Simulation summary

DFT (r2SCAN) gives TaWMo4 (Cmmm) (-3% biaxial strain parallel to (010), zero out-of-plane strain) a mean nearest-neighbor separation of 2.682 Å, a distance from molybdenum to the closest atom in its first coordination shell of 2.670 Å and a largest Mo–ligand distance in the first coordination shell of 2.709 Å.

PBEsol+DMFT predicts that V6CO2 (P-31m) (cell parameters taken from Ti6CO2) has a theoretical VBM–CBM gap of 0.00 eV.

DFT (r2SCAN) predicts that Ta3N2 (R-3c) has an average volume per atom of 12.3 Å^3/atom.

PET-MAD-S 1.6 (machine-learned potential) predicts that VIr2Zn (P4/mmm) has an average volume per atom of 13.7 Å^3/atom.

hybrid DFT (HSE06) gives Heusler MnCo2Si a lowest optical-branch frequency at the BZ center (negative for an imaginary mode) of 277.8 cm^-1.

DFT (PBEsol) predicts that BSiSbN4 (R3) has an average volume per atom of 14.7 Å^3/atom.

DFT (PBEsol) gives GaAl4As5 (I-4m2) a ΔEf of -0.41 eV/atom.

DFT (r2SCAN) gives calcium magnesium silicide (F-43m) an average volume per atom of 25.5 Å^3/atom. Experimentally, CaMgSi (Pnma) has a volume of 22.68 Å³/atom (100 K, diffraction).

DFT (r2SCAN) predicts that InGaB2N4 (I-42m) ((110) in-plane biaxial strain of +1.6%) has a length of lattice vector a of 4.104 Å, a c of 8.976 Å, a mass density of 5.760 g cm⁻³, a mean nearest-neighbor separation of 1.759 Å, a distance from gallium to the closest atom in its first coordination shell of 1.952 Å and a largest Ga–ligand distance in the first coordination shell of 1.967 Å.

DFT (r2SCAN) gives Nb2IrPt5 (I4/mmm) (uniaxial [100] strain of -3%) (remark: without LO-TO splitting) an ω_max(Γ) of 194 cm^-1.

hybrid DFT (HSE06) predicts that KNa4I5 (R-3m) has a ΔEf of -1.51 eV/atom.

G0W0+BSE gives calcium hexafluoroplumbate (Fm-3m) (external pressure of 4 GPa) an electron–hole binding energy of the lowest direct excitonic state of 3.060 eV, a lowest bright exciton energy of 5.495 eV and a refractive index at 589 nm including excitonic effects of 1.448.

rev-vdW-DF2 predicts that Sb2Se2Te (R3m) has a theoretical VBM–CBM gap of 0.31 eV.

hybrid DFT (HSE06) predicts that Sc2PSe (P4/mmm) has an average volume per atom of 19.3 Å^3/atom.

r2SCAN0 predicts that Na2AsPS4 (P1) (-1% uniaxial strain along [001]) has a theoretical VBM–CBM gap of 3.15 eV.

PET-OMat-S (machine-learned potential) predicts that TiCr3Al2 (P4/mmm) (remark: without LO-TO splitting) has an ω_max(Γ) of 307 cm^-1.